First-principles data

Formula & Space group & System & Functional & Remark & Result & expt. \\
\hline
CaMnFeSi$_2$ & I$\bar{4}$m2, no. 119 & - & r2SCAN & - & unit cell dimension a 3.867 angstrom; cell length c 10.57 angstrom & - \\
ZrNbNO$_3$ & P2$_1$, no. 4 & - & r2SCAN & - & directional harmonic mean hole mass ⟨1/m$_h$*⟩⁻¹ 1.688 m₀ & - \\
Ti$_5$Pd$_2$NiSi$_8$ & Pm, no. 6 & - & MS2 & doubtful: it includes the strain energy of another functional's geometry & E$_f$ -0.44 eV/atom & - \\
W3Mo2S10 & - & neutral W-on-Mo antisite (site 1 of 2) in a sheet, 30-atom cell & HSE06 & - & thickness t measured between outermost atomic centres 3.114 angstrom; average nearest-neighbor outward relaxation at the defect site 0.002 angstrom; maximum host-atom displacement Δr$_{max}$ 0.008 angstrom & - \\
GeSc$_2$Te$_4$ & I$\bar{4}$m2, no. 119 & (100) surface plane, 8.8 Å film & PBEsol & - & surface energy per unit area 0.36 J/m² & - \\
IrO$_2$ & P4$_2$/mnm, no. 136 & substitutional platinum on the iridium site (Pt$_\text{Ir}$), 1 in 8 & HSE06 & - & density of states within about 0.4 eV of the Fermi energy 0.346 states/eV per atom & - \\
Y2IrRh & Fm-3m & Ag substituting for Ir, 1 in 8 & r2SCAN & - & density of states within about 0.4 eV of the Fermi energy 0.423 states/eV per atom & - \\
SrSnO3 & C2221 & - & r2SCAN+D3(BJ) & - & calculated largest gap near E$_F$ 2.900 eV; calculated energy of the lowest unoccupied state relative to the highest occupied state 2.900 eV & SrSnO3 (Pnma): band gap 4.1 eV \\
Ag$_2$HgSiSeTe$_3$ & Cm, no. 8 & (010) surface plane, 4.4 Å film & HSE06 & - & calculated band gap 2.24 eV & - \\
NbW3S2Se6 & Imm2 & neutral Se-on-W antisite (next to 4 S and 2 Se), 24-atom cell & M11-L & - & density of states within about 0.4 eV of the Fermi energy 0.174 states/eV per atom & - \\
Cr$_2$TeO$_6$ & - & slab model of the (001) surface, about 9 Å thick, with Se for the outermost O & PBEsol & - & density of states within about 0.2 eV of the Fermi energy 0.446 states/eV per atom; spin polarization near E$_F$ 16.19 %; max. atomic spin moment m$_s$ 2.338 μB & - \\
GdPtP & - & slab model of the (11$\bar{2}$0) surface, about 10 Å thick, with Y for the outermost Gd & r2SCAN & - & density of states within about 0.2 eV of the Fermi energy 0.285 states/eV per atom; spin polarization near E$_F$ 5.76 %; max. atomic spin moment m$_s$ 7.091 μB & - \\
Mg$_2$Pb$_3$S$_3$Se$_2$ & R3m, no. 160 & (11$\bar{2}$0) surface plane, 8.1 Å film & AM05 & doubtful: the cells may differ in a second way, such as a distortion that only some of them made, so their differences needn't come from the stated change & ionization potential 4.92 eV & - \\
Ba$_3$SiCl$_2$ & Immm, no. 71 & (100) surface plane, 11.7 Å film & HSE06 & doubtful: it includes the strain energy of another functional's geometry & surface energy per unit area 0.56 J/m² & - \\
ScOBr & - & neutral Sc-on-Br antisite in a sheet, 24-atom cell & HSE12 & - & calculated largest gap near E$_F$ 2.817 eV; calculated energy of the lowest unoccupied state relative to the highest occupied state 0.523 eV; total magnetic moment per cell 2 μB; max. atomic spin moment m$_s$ 0.798 μB & - \\
CrSbS$_3$ & Pnma, no. 62 & - & GAM & - & calculated largest gap near E$_F$ 0.775 eV; calculated energy of the lowest unoccupied state relative to the highest occupied state 0.775 eV & band gap 0.9 eV (resistivity against temperature) \\
MnCoO$_4$ & Imma, no. 74 & (110) surface plane, 8.0 Å film & HISS & doubtful: this k-mesh is coarse for a metal & ionization potential 7.90 eV & - \\
PtAu & P4/nmm, no. 129 & (101) surface plane, 10.6 Å film & PBEsol & - & density of states within about 0.2 eV of the Fermi energy 0.833 states/eV per atom & - \\
HfZr$_2$Zn$_3$ & P4/mmm, no. 123 & neutral oxygen at an interstitial site (O$_\text{i}$), 24-atom cell, from the pure elements & HSE06 & doubtful: it includes the strain energy of another functional's geometry & defect formation enthalpy ΔH$_f$ -3.40 eV & - \\
BaTa$_2$O$_6$ & P$\bar{3}$1m, no. 162 & - & GAM & - & average high-frequency dielectric constant 3.935; long-wavelength refractive index n$_∞$ averaged over polarisation directions 1.984; optical birefringence (extraordinary minus ordinary) -0.274 & - \\
Ga$_4$VO$_8$ & C2/m, no. 12 & substitutional cobalt on the gallium site (Co$_\text{Ga}$) (4-fold site), 1 in 8 & r2SCAN50 & - & calculated energy of the lowest unoccupied state relative to the highest occupied state 5.531 eV; total magnetic moment per cell 4 μB; max. atomic spin moment m$_s$ 2.642 μB & - \\
Sn3S4Se2 & C2/m & - & r2SCAN+D3(BJ) & - & average interlayer spacing 6.090 angstrom & - \\
Mg$_8$Rh$_2$Au & C2/m, no. 12 & (001) surface plane, 6.2 Å film & LDA & - & electron work function 3.00 eV & - \\
Pd$_2$AgSn$_4$ & R$\bar{3}$m, no. 166 & substitutional antimony on the tin site (Sb$_\text{Sn}$) (10-fold site), 1 in 16 & r2SCAN & - & unit cell dimension a 4.398 angstrom; cell length c 27.79 angstrom; average distance from the dopant site to its 10 nearest neighbors 3.057 angstrom; atomic volume change ΔΩ/Ω$_0$ 0.424 % & - \\